First-principles data

Formula & Space group & System & Theory & Remark & Result & expt. \\
\hline
Ge6 Hf1 Ti8 V1 & I-42m & - & PBEsol & - & volume 15.7 Å3/atom & - \\
La2Se3 & P21/m & (100) surface, 8.2 Å film & PBEsol & - & ionization energy 5.18 eV & - \\
B2 cesium auride & - & - & PBEsol & - & volume 36.2 Å3/atom & volume 38.71 Å³/atom (diffraction) \\
Fe2 O5 Zr1 & Cmcm & neutral vacancy on the Fe sublattice, supercell size: 48 atoms & PBEsol & - & total magnetic moment per cell 2 μ_B; highest spin magnetic moment among all atomic sites 3.727 μ_B & - \\
MgVGe & P4/nmm & (100) surface, 5.7 Å film & AM05 & doubtful: it includes the strain energy of another functional's geometry & E_surf 1.70 J m-2 & - \\
ordered Mg2.5Zn0.5Ag2 & P4/mmm & neutral vacancy on the Mg sublattice (site 3 of 3), supercell size: 40 atoms & BEEF-vdW & - & N(E) within ~0.4 eV of EF 0.289 states/eV per atom & - \\
CsHSe & - & (100) film, about 10 Å thick (on the ordered crystal's own axes) & PBEsol & - & CBM depth below vacuum 1.51 eV & - \\
As1 Sc1 Sr1 & P4/nmm & (1 0 0) slab, 19.1 Å thick layer & r²SCAN & - & work function Φ 3.18 eV & - \\
zirconium & Fm-3m & - & PBEsol & - & N(E) within ~0.4 eV of EF 1.407 states/eV per atom & - \\
ordered In0.5Al0.5As0.5P0.25Sb0.25 & Cm & - & r²SCAN & - & volume 26.3 Å3/atom & - \\
Ta3Co6AsP5 & C2/m & close pair & PBEsol & - & N(E) within ~0.4 eV of EF 0.594 states/eV per atom; E_int of the pair (< 0 for attraction) -0.027 eV & - \\
Co2 Cr1 Ga1 & Fm-3m & Fe at the Cr position, site fraction 1/8 & PBEsol+DMFT & - & maximum long-time d-shell magnetic moment in the paramagnetic phase 2.504 μ_B; largest instantaneous d-shell magnetic moment 2.978 μ_B & - \\
Al6 Cu1 Ni1 Pt2 & P3m1 & - & EAM (force field) & - & isotropic shear modulus μ (Hill approximation) 11.68 GPa; Hill-averaged Young's modulus 33.53 GPa; elastic stiffness c11 105.7 GPa; elastic stiffness c12 99.39 GPa; elastic stiffness c13 57.67 GPa; elastic stiffness c33 139.4 GPa & - \\
Fe4 Ni4 Pt5 & I4/m & - & PET-OMat-S (machine-learned potential) & - & isotropic shear modulus μ (Hill approximation) 93.82 GPa; Hill-averaged Young's modulus 191.0 GPa; elastic stiffness c11 147.0 GPa; elastic stiffness c12 22.04 GPa; elastic stiffness c13 28.15 GPa; elastic stiffness c33 143.7 GPa & - \\
Be1 C1 N2 & I-42d & Sb at the Be position, site fraction 1/12 & r2SCAN+rVV10 & - & total magnetic moment per cell 1 μ_B; highest spin magnetic moment among all atomic sites 0.282 μ_B & - \\
Cu4 Hf1 Zn4 & I4/mmm & Li at the Zn position, site fraction 1/12 & HSE06 & - & N(E) within ~0.4 eV of EF 0.258 states/eV per atom & - \\
Al1 B1 Fe6 Ga1 & P-6 & - & LDA & - & net magnetization 1.33 μ_B/atom & - \\
CaNbB4 & P6/mmm & (11-20) surface, 6.2 Å film & r2SCAN+D3(BJ) & - & work function Φ 3.59 eV & - \\
Ca3 N4 O8 Ta4 Zn1 & P-42m & - & MACE-MPA-0+D3(BJ) (machine-learned potential) & doubtful: the cell and its end members may not have kept one structure & ΔH_mix relative to CaTaNO2 (I4/mcm) and ZnTaNO2 (I4/mcm) 8.184 meV/atom & - \\
As6 Mg4 Nb1 Sb1 & Cm & - & PBEsol & doubtful: the cell and its end members may not have kept one structure & ΔH_mix relative to Mg2SbAs3 (Cmc21) and Mg2NbAs3 (Cmc21) 56.50 meV/atom & - \\
Al1 Cu1 Ir1 Zr1 & F-43m & (1 1 0) slab, 8.9 Å thick layer & PBEsol & - & work function Φ 3.96 eV & - \\
Au5 La1 Y4 & P4/mmm & (1 1 0) slab, 7.5 Å thick layer & r²SCAN & - & E_surf 1.02 J m-2 & - \\
Ag1 Au2 Cu2 Pd2 & C2/m & - & MS0 & - & N(E) within ~0.4 eV of EF 0.335 states/eV per atom & - \\
Cu1 Ga6 Pd5 & Cmmm & - & HISS & - & N(E) within ~0.4 eV of EF 0.235 states/eV per atom & - \\
As2 Bi1 La4 & P2_1/m & neutral interstitial As, 28-atom cell, chemical potentials of the pure elements & optB88-vdW & doubtful: it includes the strain energy of another functional's geometry & formation enthalpy -0.78 eV & - \\
ordered Mg0.5Cd0.5S & Pmmn & P at the S position (next to 4 Cd and 2 Mg), site fraction 1/16 & r²SCAN & - & cell parameter a 3.788 angstrom; length of lattice vector b 5.322 angstrom; unit-cell parameter c 7.577 angstrom; average bond length at the dopant site (6 nearest neighbors) 2.670 angstrom; relative change in mean atomic volume 0.290 % & - \\
M'-yttrium tantalate & - & Sr at the Y position, site fraction 1/4 & AM05 & doubtful: it includes the strain energy of another functional's geometry & substitutional energy 4.31 eV & - \\
F6 Ga1 Pd1 & P-1 & (0 1 0) slab, 11.2 Å thick layer & PBEsol & - & work function Φ 8.80 eV & - \\
Mg3Ru3Ga2B & P31m & Pb substituting for Mg, 1 in 9 & MACE-MPA-0 (machine-learned potential) & - & substitutional energy 1.74 eV & - \\
Al1 Cl6 Co1 & C2 & - & rVV10 & - & bulk modulus B 27 GPa & - \\
Ga1 Mn1 Pd2 & P4/mmm & - & PBEsol & - & N(E) within ~0.4 eV of EF 0.514 states/eV per atom; spin polarization near the Fermi level -59.71 %; highest spin magnetic moment among all atomic sites 3.849 μ_B & - \\
N2 P1 Sb1 Ti4 & P-6m2 & O at the P position, site fraction 1/4 & HSE06 & - & N(E) within ~0.4 eV of EF 0.417 states/eV per atom & - \\